Calculated properties

- CaMg2Sb2 (calcium magnesium antimonide) [P-3m1], +1.2% uniaxial strain along [1-100]: GGA-PBE cell parameter a 4.727 Å, c-axis lattice parameter 7.563 Å, crystal density 3.799 g cm⁻³, mean NN distance 2.955 Å, smallest first-neighbour distance of antimony 2.874 Å, longest Sb bond length in the first coordination shell 3.302 Å; vs experiment: unstrained CaMg2Sb2 (Al2CaSi2 type, P-3m1): density 3.95 g/cm³ (direct density measurement); unstrained CaMg2Sb2 (P-3m1): a = 4.649, c = 7.561 Å (polycrystal, powder X-ray diffraction)
- wurtzite gallium phosphide, -1.5% biaxial strain in the (0001) plane: r²SCAN cell parameter a 3.784 Å, c-axis lattice parameter 6.371 Å, crystal density 4.232 g cm⁻³, mean NN distance 2.335 Å, smallest first-neighbour distance of gallium 2.335 Å, longest Ga bond length in the first coordination shell 2.363 Å; vs experiment: GaP (P63mc): a = 3.839, c = 6.34 Å (nanostructure, powder X-ray diffraction); unstrained GaP (zinc blende, F-43m): density 4.138 g/cm³
- Co7GeSi [P3m1], at 9 GPa: GGA-PBE cell parameter a 3.917 Å, c-axis lattice parameter 7.240 Å, crystal density 8.858 g cm⁻³, mean NN distance 2.340 Å, smallest first-neighbour distance of cobalt 2.287 Å, longest Co bond length in the first coordination shell 2.940 Å
- PdNi3Si4 (palladium nickel silicide) [Pm]: GGA-PBE cell parameter a 5.312 Å, lattice parameter b 3.372 Å, c-axis lattice parameter 5.788 Å, crystal density 6.325 g cm⁻³, mean NN distance 2.322 Å, conventional unit cell angle β 90.27 °
- ordered MoS0.5Se1.5, freestanding sheet, +4% uniaxial strain along a shortest lattice vector: GGA-PBE cell parameter a 3.415 Å, lattice parameter b 5.626 Å, mean NN distance 2.472 Å, geometric thickness (center to center of the outermost atoms) 3.359 Å, smallest first-neighbour distance of sulfur 2.400 Å, longest S bond length in the first coordination shell 2.442 Å
- TiWO5 (titanium tungsten oxide) [Pmn21], -1% uniaxial strain along [010]: GGA-PBE cell parameter a 3.805 Å, lattice parameter b 3.900 Å, c-axis lattice parameter 12.69 Å, crystal density 5.498 g cm⁻³, mean NN distance 1.810 Å, smallest first-neighbour distance of oxygen 1.693 Å
- CdMnSe2 (cadmium manganese selenide) [Cm], +0.8% biaxial strain in the (010) plane: GGA-PBEsol cell parameter a 7.231 Å, lattice parameter b 4.175 Å, c-axis lattice parameter 6.896 Å, crystal density 5.190 g cm⁻³, mean NN distance 2.526 Å, smallest first-neighbour distance of selenium 2.494 Å
- ordered Hf0.5Ti0.5Si [Pmc21], +2.4% uniaxial strain along [100]: GGA-PBEsol cell parameter a 3.785 Å, lattice parameter b 5.093 Å, c-axis lattice parameter 6.612 Å, crystal density 7.362 g cm⁻³, mean NN distance 2.540 Å, smallest first-neighbour distance of hafnium 2.614 Å
- beta-silicon nitride, at 9 GPa: GGA-PBEsol cell parameter a 7.556 Å, c-axis lattice parameter 2.888 Å, crystal density 3.263 g cm⁻³, mean NN distance 1.722 Å, smallest first-neighbour distance of nitrogen 1.719 Å, longest N bond length in the first coordination shell 1.728 Å; vs experiment: Si3N4 (β, P63/m) at ambient pressure: a = 7.61, c = 2.91 Å, density 3170 kg/m³, or 3.17 g/cm³
- NiAl [C2/m], -1% biaxial strain in the (010) plane: r²SCAN cell parameter a 10.99 Å, lattice parameter b 2.728 Å, c-axis lattice parameter 4.995 Å, crystal density 5.900 g cm⁻³, mean NN distance 2.423 Å, smallest first-neighbour distance of nickel 2.409 Å; vs experiment: unstrained NiAl (Pm-3m): density 5.9 g/cm³ (298 K)
- V6BiSb [P-6m2], +1% biaxial strain in the (11-20) plane: GGA-PBE cell parameter a 5.694 Å, c-axis lattice parameter 4.650 Å, crystal density 8.170 g cm⁻³, mean NN distance 2.543 Å, smallest first-neighbour distance of antimony 2.813 Å, longest Sb bond length in the first coordination shell 2.970 Å
- MoReSe4 (molybdenum rhenium selenide) [P-6m2]: rev-vdW-DF2 cell parameter a 3.306 Å, c-axis lattice parameter 12.85 Å, crystal density 8.161 g cm⁻³, mean NN distance 2.537 Å
- Hf3Ti2MoN6 (hafnium titanium molybdenum nitride) [Pm], -1.6% biaxial strain in the (010) plane: r²SCAN cell parameter a 5.362 Å, lattice parameter b 3.152 Å, c-axis lattice parameter 7.423 Å, crystal density 10.74 g cm⁻³, mean NN distance 2.128 Å, smallest first-neighbour distance of nitrogen 2.009 Å
- La2VMoN4 [P-6m2], +1% biaxial strain in the (0001) plane: GGA-PBEsol cell parameter a 3.097 Å, c-axis lattice parameter 11.80 Å, crystal density 8.149 g cm⁻³, mean NN distance 2.220 Å, smallest first-neighbour distance of nitrogen 2.120 Å, longest N bond length in the first coordination shell 2.573 Å
- ordered Sn0.5Ge0.5O2 [I-4m2]: GGA-PBE cell parameter a 3.911 Å, c-axis lattice parameter 9.799 Å, crystal density 5.657 g cm⁻³, mean NN distance 1.945 Å
- Ti3NbN4 (titanium niobium nitride) [I4/mmm], +0.5% biaxial strain in the (110) plane: GGA-PBE cell parameter a 4.301 Å, c-axis lattice parameter 8.631 Å, crystal density 6.086 g cm⁻³, mean NN distance 2.138 Å, smallest first-neighbour distance of titanium 2.118 Å, longest Ti bond length in the first coordination shell 2.158 Å
- MoMn3O8 [P2/m], +1% biaxial strain in the (001) plane: GGA-PBE cell parameter a 4.594 Å, lattice parameter b 2.898 Å, c-axis lattice parameter 9.003 Å, crystal density 5.386 g cm⁻³, mean NN distance 1.913 Å, smallest first-neighbour distance of manganese 1.882 Å
- Ca2Ni6P5 (calcium nickel phosphide) [I4/mmm], at 2 GPa: GGA-PBEsol cell parameter a 3.807 Å, c-axis lattice parameter 23.50 Å, crystal density 5.725 g cm⁻³, mean NN distance 2.343 Å, smallest first-neighbour distance of nickel 2.230 Å, longest Ni bond length in the first coordination shell 2.692 Å
- NbSi7C8 [P3m1], +1.5% biaxial strain in the (0001) plane: GGA-PBEsol cell parameter a 3.150 Å, c-axis lattice parameter 20.61 Å, crystal density 3.616 g cm⁻³, mean NN distance 1.911 Å, smallest first-neighbour distance of silicon 1.885 Å, longest Si bond length in the first coordination shell 1.919 Å
- PtCu3Al6 intermetallic [Pm], -1% uniaxial strain along [001]: GGA-PBEsol cell parameter a 5.028 Å, lattice parameter b 4.169 Å, c-axis lattice parameter 7.095 Å, crystal density 6.114 g cm⁻³, mean NN distance 2.468 Å, smallest first-neighbour distance of platinum 2.481 Å
- GaIn3Se2S2 [R3m], +2.4% biaxial strain in the (0001) plane: r2SCAN+D3(BJ) cell parameter a 3.962 Å, c-axis lattice parameter 48.35 Å, crystal density 4.822 g cm⁻³, mean NN distance 2.564 Å, smallest first-neighbour distance of gallium 2.456 Å, longest Ga bond length in the first coordination shell 2.625 Å
- BaPbZr2O6 (barium lead zirconium oxide) [Cm]: GGA-PBEsol cell parameter a 5.947 Å, lattice parameter b 5.881 Å, c-axis lattice parameter 8.328 Å, crystal density 7.102 g cm⁻³, mean NN distance 2.153 Å, conventional unit cell angle β 90.18 °
- MgZn2O3 (magnesium zinc oxide) [Cm], -2% biaxial strain in the (001) plane: GGA-PBE cell parameter a 16.74 Å, lattice parameter b 3.232 Å, c-axis lattice parameter 5.348 Å, crystal density 4.661 g cm⁻³, mean NN distance 1.979 Å, smallest first-neighbour distance of magnesium 1.961 Å
- CsCl-type FeCo: GGA-PBE cell parameter a 2.850 Å, crystal density 8.232 g cm⁻³, mean NN distance 2.468 Å, smallest first-neighbour distance of iron 2.468 Å, longest Fe bond length in the first coordination shell 2.468 Å; vs experiment: a = 2.86 Å (wairauite), density 8.23 g/cm³ (wairauite, calculated from X-ray cell)
- Pt3ZnO6 (platinum zinc oxide) [Cmmm]: r²SCAN cell parameter a 7.125 Å, lattice parameter b 9.959 Å, c-axis lattice parameter 3.183 Å, crystal density 10.98 g cm⁻³, mean NN distance 2.016 Å
- bismuth-IV: GGA-PBEsol cell parameter a 11.23 Å, lattice parameter b 6.613 Å, c-axis lattice parameter 6.621 Å, crystal density 11.29 g cm⁻³, mean NN distance 3.306 Å, smallest first-neighbour distance of bismuth 3.250 Å; vs experiment: Bi (Cmce): a = 4.53, c = 4.87 Å (film, 1 layer, 295 K, STM, on the paper's own axes); Bi (rhombohedral, R-3m): density 9.8 g/cm³ (298 K)
- SrAl2ZrO6 [R32]: GGA-PBE cell parameter a 5.300 Å, c-axis lattice parameter 12.90 Å, crystal density 5.219 g cm⁻³, mean NN distance 1.972 Å, smallest first-neighbour distance of zirconium 2.072 Å, longest Zr bond length in the first coordination shell 2.072 Å
- TaVO5 (tantalum vanadium oxide) [I4mm], at 20 GPa: GGA-PBEsol cell parameter a 5.113 Å, c-axis lattice parameter 7.169 Å, crystal density 5.527 g cm⁻³, mean NN distance 1.732 Å, smallest first-neighbour distance of vanadium 1.619 Å, longest V bond length in the first coordination shell 1.764 Å
- Zn5STe4 [R3m]: r²SCAN cell parameter a 4.230 Å, c-axis lattice parameter 51.69 Å, crystal density 5.407 g cm⁻³, mean NN distance 2.549 Å
- Si2GeC [Cm], +2% uniaxial strain along [010]: GGA-PBEsol cell parameter a 12.49 Å, lattice parameter b 3.520 Å, c-axis lattice parameter 6.076 Å, crystal density 3.857 g cm⁻³, mean NN distance 2.040 Å, smallest first-neighbour distance of carbon 1.896 Å
- MnGa2Se4 (manganese gallium selenide) [I-42m], -1.6% biaxial strain in the (001) plane: GGA-PBE cell parameter a 5.444 Å, c-axis lattice parameter 11.85 Å, crystal density 4.826 g cm⁻³, mean NN distance 2.466 Å, smallest first-neighbour distance of gallium 2.458 Å, longest Ga bond length in the first coordination shell 2.458 Å
- BaSb2 [P21/m], -1.2% uniaxial strain along [001]: GGA-PBEsol cell parameter a 5.217 Å, lattice parameter b 4.401 Å, c-axis lattice parameter 9.041 Å, crystal density 6.223 g cm⁻³, mean NN distance 3.112 Å, smallest first-neighbour distance of antimony 2.900 Å